r2SCAN+U predicts that rhombohedral F20Mn3Sr7 (space group R-3m, No. 166) has a density ρ of 4.33 g cm⁻³ and a decomposition energy (negative if stable) of 34 meV/atom.

r²SCAN predicts that trigonal AsCo6Mn3Sn2 (space group P-3m1, No. 164) has a formation energy of -0.15 eV atom⁻¹.

r2SCAN+D4 predicts that GaIBr2 (space group C2/m) has a formation energy of -0.79 eV atom⁻¹.

r²SCAN predicts that TiTaC2 (space group R-3m) has a formation energy of -0.90 eV atom⁻¹.

r2SCAN+U predicts that cubic F6NiPdTl2 (space group Fm-3m, No. 225) has a formation energy of -1.93 eV atom⁻¹.

r²SCAN gives orthorhombic Gd3Li2Mg13Ru2 (space group Pmmm, No. 47) a largest atomic magnetic moment of 7.18 μ_B, a Js of 0.19 T and an absolute value of the spin polarization at EF of 7 %.

r²SCAN gives CuCl4 (space group P21/c) (remark: the magnetic order is undecided) a net magnetization of 0.20 μB per atom.

HSE predicts that monoclinic AuBrF (space group C2/m, No. 12) has a theoretical minimum direct band gap of 2.04 eV.

r2SCAN+U predicts that beta-Li3O4V has an average volume per atom of 10.5 Å^3/atom. In experiments on Li3O4V (Pmn21), the volume is 10.65 Å³/atom (diffraction).

r²SCAN predicts that tetragonal GeMnRu2 (space group P4/mmm, No. 123) has a formation energy of -0.30 eV atom⁻¹.

r²SCAN gives hexagonal NaNbSe2 (space group P6_3/mmc, No. 194) a density ρ of 5.57 g cm⁻³, a decomposition energy (negative if stable) of 12 meV/atom and an atomization energy per atom of 4.32 eV atom⁻¹.

r²SCAN predicts that AlRuO4 (space group P21/c) has a density ρ of 5.43 g cm⁻³, a decomposition energy (negative if stable) of 7 meV/atom and an atomization energy per atom of 5.53 eV atom⁻¹.